Simulation summary

PdPtMgSi (F4̄3m, #216) | hybrid DFT (HSE06) (remark: without LO-TO splitting) | highest optical phonon frequency at Γ 311 cm^-1
PbZrCdO₅ (P1̄, #2) | DFT (r2SCAN) (remark: doubtful) | hole effective mass (harmonic mean over directions) 2.514 m_e
YNiGa2Al4 (P4/mmm) | HISS | calculated band gap E_g 0.00 eV
rock-salt YN (Fm3̄m, #225), -1.5% uniaxial strain along [001] | HISS | calculated minimum vertical band gap 2.046 eV | strain energy E_s 3.350 meV atom⁻¹ | σ (uniaxial, tension positive) -5.073 GPa [observed: unstrained YN (Fm-3m): smallest direct gap 1.45 eV (powder, optical absorption edge)]
PtZrSi₂ (R3̄m, #166) | DFT (r2SCAN) | softest optical mode frequency at q = 0 (negative if unstable) 127.8 cm^-1 | phonon-induced electrical resistivity parallel to the basal plane at 300 K 24.24 μΩ-cm | ρ_c (phonon-limited, 300 K) 17.83 μΩ-cm | EPC constant λ 0.254 | conduction-electron mean free path at 300 K 13.80 nm
InS (R3̄m, #166) | r2SCAN+D3(BJ) (remark: without LO-TO splitting) | highest optical phonon frequency at Γ 298 cm^-1 [observed: InS (Pnnm): highest zone-centre phonon 317.6 cm⁻¹ (single crystal, 300 K, Raman scattering)]
ZnMg₅ (P6̄2m, #189) | hybrid DFT (HSE06) (remark: doubtful: it includes the strain energy of another functional's geometry) | formation energy per atom 0.00 eV atom⁻¹
SrGeP₂O₈ (C2/m, #12), +0.5% uniaxial strain along [010] | DFT (LDA) | calculated minimum vertical band gap 4.262 eV
Li₂TeF₆ (P3̄1m, #162) | DFT-PBEsol | V/N 11.6 A^3/atom
KCsSbF₆ (P3m1, #156), on the lattice of CsKBiF6 | DFT-PBEsol | mean nearest-neighbour (NN) spacing 2.265 Å | average distance from the Sb site to its 6 nearest neighbors 2.050 Å
Cd2Mg2HgZnS6 (Cm) | hybrid DFT (HSE06) | mean nearest-neighbour (NN) distance of mercury for a coordination number of 4 2.557 Å | mean nearest-neighbour (NN) distance of magnesium for a coordination number of 4 2.453 Å
Ag₂RbKCs₂P₂ (Pm, #6) | SevenNet-l3i5 (machine-learned potential) | Debye temperature Θ_D from the average sound velocity 124.4 K
Ag2ScF5 (Immm) | r2SCAN+D3(BJ)-ATM | electron effective mass 0.63 m_e
Cd2Pb2SSe3 (P3m1) | hybrid DFT (HSE06) | calculated minimum vertical band gap 2.095 eV
BSe (Fmm2, #42) | r2SCAN+D3(BJ) | V/N 16.4 A^3/atom
Ag2CdSnSTe3 (Cm), -3% uniaxial strain along [010] | DFT (r2SCAN) | strain energy E_s 3.694 meV atom⁻¹ | σ (uniaxial, tension positive) -1.249 GPa